First-principles data

## rubidium silver uranium sulfide (Rb<sub>2</sub>AgU<sub>2</sub>S<sub>6</sub>) (space group C2/m)
r²SCAN+rVV10 results
atomic volume: 28.8 Å3/atom

## C<sub>12</sub>H<sub>12</sub>AgK<sub>5</sub>N<sub>2</sub>O<sub>22</sub>S<sub>4</sub> (space group P-1)
r²SCAN+rVV10 results
atomic volume: 11.5 Å3/atom

## Eu<sub>4</sub>As<sub>2</sub>O (space group I4/mmm)
r²SCAN+rVV10 results
atomic volume: 25.1 Å3/atom
experiment: volume 26.57 Å³/atom (diffraction)

## GaPo (space group P-6m2)
r²SCAN+rVV10 results
atomic volume: 32.6 Å3/atom

## palladium tin antimonide (Pd<sub>6</sub>SnSb) (space group P4/mmm)
r²SCAN results
atomic volume: 16.1 Å3/atom

## intermetallic TiTaCo (space group Fddd)
r²SCAN results
atomic volume: 15.0 Å3/atom

## CuTiF6 (space group I4/mmm)
r²SCAN results
atomic volume: 14.6 Å3/atom

## yttrium rhodium phosphide (Y<sub>2</sub>Rh<sub>6</sub>P) (space group Fm-3m)
r²SCAN results
atomic volume: 16.2 Å3/atom

## rubidium vanadium tungsten oxide (Rb<sub>2</sub>VW<sub>3</sub>O<sub>12</sub>) (space group C2/m)
r²SCAN+U results
atomic volume: 14.7 Å3/atom

## intermetallic Sr<sub>2</sub>ZnGa (space group P2<sub>1</sub>/m)
r²SCAN results
atomic volume: 31.1 Å3/atom

## barium rhodium sulfide (BaRh<sub>4</sub>S<sub>8</sub>) (space group C2/m)
r²SCAN results
atomic volume: 18.3 Å3/atom

## intermetallic NbNi<sub>2</sub>Rh (space group Pmmn)
r²SCAN results
atomic volume: 12.9 Å3/atom

## intermetallic Ba<sub>2</sub>PdAl<sub>3</sub> (space group P6<sub>3</sub>/mmc)
r²SCAN results
atomic volume: 25.5 Å3/atom

## In7Br9 (space group Pa-3)
r²SCAN+rVV10 results
atomic volume: 30.9 Å3/atom

## intermetallic CoNi<sub>5</sub>Zn<sub>6</sub> (space group Cmmm)
r²SCAN results
atomic volume: 11.6 Å3/atom

## intermetallic HfPt<sub>4</sub>Zn<sub>2</sub>In (space group P4/mmm)
r²SCAN results
atomic volume: 16.1 Å3/atom

## Sc4IrGa3 (space group P4/mmm)
r²SCAN results
atomic volume: 18.1 Å3/atom

## intermetallic SrCaPtZn (space group Amm2)
r²SCAN results
atomic volume: 26.5 Å3/atom

## intermetallic NbWRhIr (space group I-4m2)
r²SCAN results
atomic volume: 15.2 Å3/atom

## Li<sub>4</sub>Co<sub>3</sub>Sn<sub>3</sub>Sb<sub>2</sub>O<sub>16</sub> (space group Cm)
r²SCAN+U results
atomic volume: 11.2 Å3/atom

## intermetallic MnNi<sub>4</sub>Pt (space group F-43m)
r²SCAN results
atomic volume: 12.0 Å3/atom

## intermetallic MoPd<sub>4</sub>Pt (space group P2/m)
r²SCAN results
atomic volume: 15.0 Å3/atom

## intermetallic NbRuRhSn (space group I-4m2)
r²SCAN results
atomic volume: 16.1 Å3/atom

## intermetallic Sr<sub>4</sub>Pd<sub>2</sub>Ag<sub>3</sub> (space group C2/m)
r²SCAN results
atomic volume: 28.4 Å3/atom

## intermetallic BaCaPd<sub>2</sub>In<sub>4</sub> (space group Amm2)
r²SCAN results
atomic volume: 24.7 Å3/atom

## Nb<sub>4</sub>V<sub>2</sub>Si<sub>3</sub>C<sub>3</sub> (space group C2/c)
r²SCAN results
atomic volume: 12.9 Å3/atom

## intermetallic Nb<sub>3</sub>Ni<sub>3</sub>Rh<sub>2</sub> (space group Pmmm)
r²SCAN results
atomic volume: 13.9 Å3/atom

## CaScIn6 (space group P4/mmm)
r²SCAN results
atomic volume: 24.1 Å3/atom

## rubidium cobalt oxide (Rb<sub>4</sub>CoO<sub>4</sub>) (space group P4<sub>2</sub>/nmc)
r²SCAN+U results
atomic volume: 20.2 Å3/atom

## La2RhCu3Ge4 (space group P-4m2)
r²SCAN results
atomic volume: 18.3 Å3/atom

## intermetallic AuZn<sub>6</sub>Ga (space group P-1)
r²SCAN results
atomic volume: 15.8 Å3/atom

## LiHI<sub>3</sub> (space group P-1)
r²SCAN+rVV10 results
atomic volume: 30.7 Å3/atom